## AuI (gold(I) iodide) (P4$_2$/ncm, tetragonal)
PBE0 results
calculated minimum direct band gap: 3.022 eV

## Al2 La1 O6 Y1 (P4/mmm, tetragonal)
DFT (r2SCAN) results
B$_0$: 216 GPa

## Cd1 Cu3 O4, 2D form, lattice fixed to that of CdSn$_3$O$_4$
WC results
N(E) within ~0.2 eV of E$_F$: 0.390 states/eV per atom

## MgGaScO4 (Imma)
MACE-MPA-0+D3(BJ) (machine-learned potential) results
average volume per atom: 11.3 Å³ per atom

## Cd1 O3 Ta1 (Pm$\bar{3}$m, cubic)
DFT (PBE) results
remark: without LO-TO splitting
maximum zone-center phonon frequency (no LO-TO splitting): 517 cm^-1

## C4 Si1 Sn3 (P$\bar{4}$3m, cubic)
DFT (LDA) results
calculated minimum direct band gap: 1.896 eV

## 2H-tungsten diselenide, ε$_{biax}$ = -0.8% in the (0001) plane
PBE+D3(BJ) results
unit-cell parameter a: 3.254 Å
unit-cell edge length c: 12.83 Å
ρ: 9.645 g/cm³
average nearest-neighbor distance: 2.531 Å
distance from tungsten to the closest atom in its first coordination shell: 2.531 Å
distance from tungsten to the furthest atom in its first coordination sphere: 2.531 Å
observed: unstrained WSe2 (2H hexagonal, P63/mmc): a = 3.282, c = 12.96 Å (quoted from earlier work); unstrained WSe2 (P63/mmc): density 9.2 g/cm³

## Gd2 Mn1 O6 Ru1 (Fm$\bar{3}$m, cubic)
DFT (LDA) results
maximum local spin moment: 6.766 μB

## Al1 As4 B1 Ga2 (Pm, monoclinic)
DFT (PBE) results
unit-cell parameter a: 5.566 Å
unit-cell parameter b: 3.880 Å
unit-cell edge length c: 7.813 Å
ρ: 4.693 g/cm³
average nearest-neighbor distance: 2.299 Å
β (conventional cell): 90.11 °

## Co2 Ni1 Si3 V3 (P3m1, trigonal)
DFT (PBE) results
total magnetic moment per atom: 0.06 μB per atom

## Fe4GeSi3 (R3)
DFT (PBE) results
E$_f$: -0.38 eV per atom

## HfV3N4 (R-3m)
GFN1-xTB (tight binding) results
remark: doubtful: it relaxed to a cell whose proportions differ from the given one's by over 8%
B$_0$: 187 GPa

## Ga3NPAs (P3m1), +1.2% biaxial strain in the (11-20) plane
DFT (PBEsol) results
average volume per atom: 18.5 Å³ per atom

## Cs2 I6 Mn1 Ni1 (P$\bar{3}$m1, trigonal), -2.4% [1$\bar{1}$00] uniaxial strain
DFT (PBE) results
remark: doubtful
hole eff. mass (directional harmonic avg.): 2.023 m0

## H3 I1 Sr2 (P$\bar{3}$m1, trigonal), uniaxially strained by +2% along [1$\bar{1}$00], zero transverse strain
DFT (PBE) results
lowest zone-center optical phonon frequency (negative if imaginary): 61.97 cm^-1
direction-averaged optical dielectric constant: 4.501
polarization-averaged long-wavelength refractive index: 2.122

## Al4 Ta1 Ti1 (Imma, orthorhombic)
MACE-MPA-0 (machine-learned potential) results
lowest zone-center optical phonon frequency (negative if imaginary): 83.78 cm^-1

## Au3 Cu1 (Pm$\bar{3}$m, cubic), +1% [001] uniaxial strain
DFT (PBEsol) results
remark: doubtful
N(E) within ~0.2 eV of E$_F$: 0.317 states/eV per atom

## TaNbAsP (Cm), +2.4% uniaxial strain along [010]
DFT (r2SCAN) results
unit-cell parameter a: 11.99 Å
unit-cell parameter b: 3.474 Å
unit-cell edge length c: 10.06 Å
ρ: 9.401 g/cm³
average nearest-neighbor distance: 2.561 Å
distance from phosphorus to the closest atom in its first coordination shell: 2.516 Å

## Al4 S1 Se2 Te1 (P3m1, trigonal), lattice fixed to that of Ga$_4$TeSe$_2$S
PBE+D3(BJ) results
remark: without LO-TO splitting
maximum zone-center phonon frequency (no LO-TO splitting): 459 cm^-1

## Pb1 Ru1 S4 (Cmmm, orthorhombic)
vdW-DF-cx results
total magnetic moment per atom: 0.00 μB per atom

## Bi2O2Se (I4/mmm)
PET-OMAD-S (machine-learned potential) results
elastic modulus C$_{44}$: 11.16 GPa

## AlSb (Pmmn), +0.8% biaxial strain in the (100) plane
DFT (PBE) results
average volume per atom: 24.0 Å³ per atom
observed: unstrained AlSb (F-43m): volume 28.86 Å³/atom (diffraction)

## Ag6 In1 Sn1 (P4/mmm, tetragonal), ε$_{biax}$ = -1.5% in the (001) plane
DFT (r2SCAN) results
average volume per atom: 18.5 Å³ per atom

## S1 Se2 Te1 Zr2 (P3m1, trigonal)
PBE+D3(BJ) results
average volume per atom: 24.7 Å³ per atom